Calculated properties

Q: What does DFT-r2SCAN give for cadmium silicon phosphide in P-4m2?
A: The formation energy is -0.18 eV atom⁻¹.
Measurements on CdSiP2 (I-42d) find a formation enthalpy of -108.8 kJ/mol.

Task: estimate the DFT-r2SCAN result for Sr₂HfMoO₆ in Fm-3m.
Answer: theoretical density 6.865 g cm⁻³, average distance from each atom to its closest neighbor 2.170 angstrom, lattice parameter a 8.082 angstrom and average distance from the Sr site to its 12 nearest neighbors 2.858 angstrom

Task: estimate the PBEsol+DMFT result for HfMn₃Ga₈ in P3m1 (3 GPa).
Answer: largest paramagnetic-state d-shell local moment at long times 3.558 μB and largest instantaneous d-electron local moment 3.696 μB

Q: What does PET-OMat-S (machine-learned potential) give for Cd₅Hg₂Se₇ in R3m?
A: The cell volume per atom is 30.2 A^3/atom.

Q: What does DFT-r2SCAN give for MnZn₃S₂Te₂ in R-3m?
A: The cell volume per atom is 20.1 A^3/atom.

Task: estimate the DFT-PBEsol result for NiAs-type niobium monosulfide.
Answer: electronic DOS in a window of about ±0.2 eV centered on the Fermi energy 0.661 states/eV per atom and ⟨vF⟩ 5.216 10⁵ m/s

Q: What does HSE06@PBE give for lutetium fluoride in Pm-3m?
A: The calculated electronic band gap is 9.23 eV.

Q: What does DFT-r2SCAN give for In₃Al₂GaN₅As in Cm (uniaxial strain ∥ [010]: -1%)?
A: The cell volume per atom is 14.7 A^3/atom.

Task: estimate the SevenNet-l3i5 (machine-learned potential) result for Ni₁₀HgAu in C2/m (strained +4.5% in shear between [010] and [100]).
Answer: energy relative to the unstrained structure 6.945 meV per atom and shear stress τ 4.072 GPa

Task: estimate the DFT (LDA) result for Rb₂MnBr₄ in I4/mmm (remark: not the ground state).
Answer: magnetization M 0.71 μB per atom

Task: estimate the GW (G₀W₀@HSE06) result for Ba₃VN₃ in Cmcm.
Answer: calculated lowest direct bandgap 0.826 eV

Task: estimate the DFT-r2SCAN result for Co₂NiAl₃ in P4/mmm.
Answer: theoretical density 6.248 g cm⁻³, average distance from each atom to its closest neighbor 2.451 angstrom, lattice parameter a 2.828 angstrom, length of lattice vector c 8.558 angstrom and average distance from the Co site to its 8 nearest neighbors 2.450 angstrom

Task: estimate the r²SCAN+rVV10 result for dipotassium oxide in P4₂/mnm.
Answer: calculated electronic band gap 0.88 eV

Task: estimate the DFT-PBEsol result for MgAg2SiS2Se2 in C2.
Answer: average electron effective mass 0.17 m_e

Q: What does DFT-r2SCAN give for YPdSi in P6₃/mmc (remark: doubtful: it relaxed to a cell whose proportions differ from the given one's by over 8%)?
A: The bulk modulus is 108 GPa.

Q: What does MACE-MPA-0+D3(BJ) (machine-learned potential) give for tetragonal yttrium niobate?
A: The cell volume per atom is 12.7 A^3/atom.
Experiment gives YNbO4 (C2/c) a volume of 12.36 Å³/atom (diffraction).